Computed values

r2SCAN predicts that a (010) slab of Ho5Os2Te2 (Cmcm, #63) has a surface energy γ of 0.5 J/m2.
r2SCAN predicts that La3MnGaS7 (P63, #173) has an elastic shear modulus of 30 GPa and a Young's modulus (Y) of 77 GPa.
HSE06 gives BaSiP2 (C2/c) a computed minimum direct band gap of 1.91 eV and a computed SOC-corrected band gap of 1.51 eV.
In experiments on Gd2C (R-3m), the saturation moment per atom is 5.2 μB (anti-CdCl2-type layered rhombohedral, single crystal, 2 K, vibrating sample magnetometry). vdW-DF-cx predicts that Gd2C (R-3m) has a largest site-resolved magnetic moment of 6.99 Bohr magnetons, a volume magnetization μ_0M of 2.60 T, an absolute DOS spin polarization at E_F of 3 % and an energy advantage of parallel spin alignment over the best alternative arrangement of 30 meV per magnetic atom.